First-principles data

DFT (PBE) run on CdO3Sn (No. 155) (remark: doubtful: it includes the strain energy of another functional's geometry) finished: E_f = -1.33 eV/atom
MACE-MPA-0+D3(BJ) (machine-learned potential) run on O6SrZr3 (No. 155), at p = 10 GPa finished: atomic volume = 12.5 Å3/atom
DFT (PBEsol) run on stannite Cu2HgSiTe4 (No. 121) finished: atomic volume = 27.4 Å3/atom
PET-OMat-S (machine-learned potential) run on MoS2Se2V (No. 156) (remark: doubtful: it includes the strain energy of another functional's geometry) finished: E_f = -0.77 eV/atom
SevenNet-0 (machine-learned potential) run on 3R-CuO2Sc finished: atomic volume = 13.0 Å3/atom [experimental value: volume 12.75 Å³/atom (diffraction)]
DFT (PBEsol) run on Ge4SSe2Te (No. 6) finished: electron effective mass = 0.23 m0
DFT (PBEsol) run on AlMg (No. 166) finished: lowest q = 0 optical phonon frequency ν_opt (minus sign if imaginary) = 152.6 cm^-1
MACE-MPA-0+D3(BJ) (machine-learned potential) run on O4Sr2Zr (No. 55), -1% biaxial strain parallel to (010) finished: strain energy Es = 1.808 meV/atom, average in-plane stress (tensile positive) = -1.940 GPa
DFT (PBE) run on BiGeSbTe4, isolated sheet finished: lattice constant a = 4.324 Å, average nearest-neighbor distance = 3.025 Å, thickness d from the bottommost to the topmost atom = 10.96 Å, shortest Bi nearest-neighbour distance = 3.058 Å, largest Bi–ligand distance in the first coordination shell = 3.283 Å
DFT (PBEsol) run on BiFe2LaO6 (No. 155) finished: magnetization M = 0.58 μB/atom
DFT (PBE) run on AlAsS4 (No. 65) finished: E_f = -0.20 eV/atom
PET-OMat-S (machine-learned potential) run on MgScAgTl (F-43m) finished: E_f = -0.25 eV/atom